## Ca4Pt4AlCd (Pmmm)
PBEsol results
energy of formation: -0.84 eV/atom

## HfZr2Pd4As4 (Pm), +2.25% uniaxial deformation along [001]
PBEsol results
energy relative to the unstrained cell: 4.812 meV/atom
uniaxial stress, positive in tension: 3.853 GPa

## Fe2Ni3Cu (P4/mmm), +0.75% biaxial strain in the (110) plane
EAM (force field) results
volume: 11.4 Å³/atom

## lithium persulfide (F-43m)
r²SCAN+D3(BJ) results
energy of formation: -0.43 eV/atom

## In7Te (Fm-3m), -0.75% uniaxial deformation along [110]
HSE06 results
computed band gap: 0.00 eV

## silicon (Pm-3m), +0.75% biaxial strain parallel to (001)
AM05 results
remark: doubtful: the k-mesh, or the interpolation on it, may be too coarse
energy relative to the unstrained cell: 1.973 meV/atom
mean in-plane stress, positive in tension: 2.416 GPa

## Pt5Ag (P4/mmm), +1.6% biaxial strain parallel to (100), zero out-of-plane strain
PBEsol results
density of states within about 0.2 eV of the Fermi level: 1.471 states/eV per atom
energy relative to the unstrained cell: 12.52 meV/atom
mean in-plane stress, positive in tension: 7.802 GPa

## hexagonal tricobalt nitride, NSP calculation
r2SCAN results
density of states within about 0.2 eV of the Fermi level: 1.662 states/eV per atom
energy relative to the ferromagnetic start: 157.7 meV per Co atom

## C12H16CdN2O8 (C2/m), P = 4.5 GPa
r²SCAN+D3(BJ)-ATM results
hole mass (harmonic mean over directions): 2.570 m_e

## NbPd (P2/m)
r2SCAN results
density of states within about 0.2 eV of the Fermi level: 0.693 states/eV per atom

## Sr2CuAuIn4 (Amm2)
MACE-MPA-0 (machine-learned potential) results
remark: without LO-TO splitting
top optical phonon: 130 cm-1

## LaGeO2Br (I4mm)
revTPSS results
volume: 18.1 Å³/atom

## K2LiRhF6 (Fm-3m)
PBEsol results
median energy of the optical transitions: 11.29 eV

## Mg3Nb6O11 (P-3m1), -2.25% biaxial strain in the (0001) plane
PBEsol results
volume: 11.4 Å³/atom
expt.: unstrained Mg3Nb6O11 (P-3m1): volume = 11.80 Å³/atom (diffraction)

## platinum(IV) sulfide (P6_3mc)
QSGW results
computed band gap: 1.66 eV
expt.: PtS2 (P-3m1): band gap = 0.95 eV

## Au2Al3Zn (Pn-3m)
PBEsol results
volume: 18.0 Å³/atom